Sn$_2$Ir in Fm$\bar{3}$m, cubic | r²SCAN+D3 | volume per atom: 21.2 Å^3/atom; vs observed: volume 21.22 Å³/atom (diffraction)
Ag$_5$SbS$_4$ in Cmc2$_1$, orthorhombic | HSE06 | theoretical direct gap E$_g$^dir: 1.62 eV; vs observed: band gap 1.6 eV (stephanite)
monoclinic double perovskite NbYbSr$_2$O$_6$ | PBE+D3 | length of lattice vector a: 5.790 Å | b-axis lattice constant: 5.845 Å | c-axis length: 10.016 Å | angle between the a and c axes: 125.09 °; vs observed: a = 5.79, b = 5.817 Å (295 K, neutron powder diffraction, on the paper's own axes)
L10 RhTi | B3LYP (remark: in its own antiferromagnetic order) | net spin moment: 0.00 μB per atom
A15 GaV$_3$ | optB86b-vdW | length of lattice vector a: 4.747 Å; vs observed: a = 4.821 Å (SiCr3 type)
rock salt EuSe in Fm$\bar{3}$m, cubic | r²SCAN0 | theoretical E$_{gap}$: 2.47 eV; vs observed: optical gap 1.8 eV (fcc, 4f7 to 5d t2g gap)
cubic perovskite KMnF3 in Pm-3m | r²SCANh (remark: in its own antiferromagnetic order) | net spin moment: 0.00 μB per atom
CeB$_6$ in Pm$\bar{3}$m, cubic | vdW-DF2 (remark: in its own antiferromagnetic order) | net spin moment: 0.00 μB per atom
NaCl-type AgF | optB86b-vdW (remark: the same as without the splitting, since it is a metal in optB86b-vdW) | highest zone-centre mode frequency (LO/TO splitting included): 186 cm-1; vs observed: zone-centre LO phonon 9.6 THz (NaCl structure)
huanzalaite (WMgO$_4$), using the r²SCAN-relaxed structure | HSE06 | theoretical E$_{gap}$: 4.86 eV; vs observed: band gap 4.06 eV (wolframite, direct, optical absorption)
KF in Fm-3m | BEEF-vdW | length of lattice vector a: 5.493 Å; vs observed: a = 5.34 Å (298 K)
rock salt LaN in Fm$\bar{3}$m, cubic | vdW-DF-cx | length of lattice vector a: 5.260 Å; vs observed: a = 5.3 Å (NaCl type)
pyrite-type MnS$_2$ | r²SCAN+D3 (remark: D3 may have made this false) | isotropic shear modulus: 41.3 GPa | aggregate Young's modulus: 103 GPa | isotropic Poisson's ratio: 0.248 | c$_{11}$: 129 GPa | c$_{12}$: 37.5 GPa | c$_{13}$: 37.5 GPa
B1 ZrN | revPBE+D3 | c$_{33}$: 598 GPa | c$_{44}$: 120 GPa | c$_{66}$: 120 GPa; vs observed: C44 138 GPa (rock salt)
L12 Pd$_3$La in Pm$\bar{3}$m, cubic | vdW-DF3-opt2 | formation energy from the elements: -0.82 eV per atom
half-Heusler SnCoTi | AM05 | m$_{spin}$(Ti): 0.00 μB | m$_{spin}$(Co): 0.00 μB